First-principles data

We ran DFT (r2SCAN) on fergusonite LuTaO<sub>4</sub> (C2/c) and found that its D<sub>calc</sub> is 9.82 g/cm^3, its ΔE vs. competing phases is -60 meV/atom and its cohesive energy per atom is 7.46 eV/atom. In experiments on LuTaO4 (phase not stated), the density is 9.75 g/cm³. We ran DFT (r2SCAN) on Ag<sub>2</sub>NiO<sub>2</sub> (C2/m) and found that its D<sub>calc</sub> is 8.53 g/cm^3, its ΔE vs. competing phases is 34 meV/atom, its cohesive energy per atom is 3.83 eV/atom and its DOS at E<sub>F</sub> is 0.32 per eV per atom. We ran hybrid DFT (HSE06) on Sn<sub>2</sub>SbSF<sub>5</sub> (Pm) and found that its calculated VBM–CBM gap is 2.82 eV. We ran r2SCAN, averaged at 300 K on cubic CsSnI<sub>3</sub> and found that its mean hole effective mass m<sub>h</sub>* is 0.054 mₑ. When Sc<sub>2</sub>CS (R-3m) is calculated with hybrid DFT (HSE06), the calculated VBM–CBM gap is 0.22 eV. We ran hybrid DFT (HSE06) on NaMoO<sub>3</sub>F (C2/m) (remark: without LO-TO splitting) and found that its highest optical phonon frequency at Γ is 1049 cm⁻¹. We ran DFT (r2SCAN) on NaHgF3 (R3c) and found that its electronic contribution to the dielectric constant from r2SCAN is 2.67. We ran hybrid DFT (HSE06) on Rb<sub>2</sub>Hg<sub>3</sub>Sn<sub>2</sub>F<sub>12</sub> (C2/m) and found that its calculated VBM–CBM gap is 3.17 eV. When Ti<sub>3</sub>SiC<sub>2</sub> MAX phase is calculated with DFT (r2SCAN), the α<sub>sol</sub> (flat surface) is 46 %, the LSPR quality factor −ε′/ε″ (λ = 532 nm) is 0.00, the reflectance R at λ = 532 nm is 51 %, the visible light transmittance of a film 10 nm thick is 22 % and the absolute reflectance anisotropy between polarizations at 532 nm is 4 points. We ran optB86b-vdW on HgBr (I4/mmm) and found that its mean atomic volume is 30.4 Å³ per atom. As measured, it has a volume of 30.00 Å³/atom (diffraction). When the lead platinum oxide PbPtO3 (#63) (temperature: 300) is calculated with DFT (r2SCAN), the r2SCAN Boltzmann-transport lattice thermal conductivity κ<sub>l</sub> along the best-conducting direction at 300 K is 31.76 W/m·K, the smallest principal value of the lattice thermal conductivity tensor at 300 K calculated with the r²SCAN functional is 4.56 W/m·K, the lattice thermal conductivity anisotropy κ<sub>max</sub>/κ<sub>min</sub> at 300 K (r2SCAN) is 7.0, the isotopically pure average lattice thermal conductivity at 300 K (r2SCAN, BTE) is 16.60 W/m·K, the mode-averaged phonon linewidth normalized by frequency at 300 K with the r2SCAN meta-GGA is 1.0 % and the fraction of the phonon thermal conductivity carried by interband tunneling at 300 K (r2SCAN BTE) is 1 %. When MgInCl<sub>3</sub> (Pm-3m) is calculated with G₀W₀@r2SCAN, the one-shot GW gap E<sub>g</sub> to which the spectrum is adjusted is 5.65 eV and the calculated electronic energy gap E<sub>g</sub> in the G0W0 approximation is 5.65 eV. When Hg2P2Se6 (P-1) is calculated with r2SCAN, averaged at 300 K, the mean hole effective mass m<sub>h</sub>* is 0.70 mₑ. When As<sub>4</sub>Te<sub>5</sub>I<sub>2</sub> (R-3m) is calculated with r2SCAN+D4, the magnetic moment per atom is 0.00 μB per atom. We ran DFT (r2SCAN) on bcc Fe (Im-3m) and found that its maximum local magnetic moment is 2.81 Bohr magnetons, its μ<sub>0M</sub> is 2.62 T, its abs((N_↑ − N_↓)/(N_↑ + N_↓)) at E<sub>F</sub> is 66 % and its energy of the lowest non-ferromagnetic order relative to the ferromagnetic state is 365 meV per magnetic atom. When it is measured, the ordered moment is 2.2 μB (for Fe, polarized neutron diffraction) and the saturation magnetisation is 2.15 T (α, 298 K). We ran DFT (r2SCAN) on MgWB<sub>4</sub> (Cmmm) and found that its mean atomic volume is 9.8 Å³ per atom.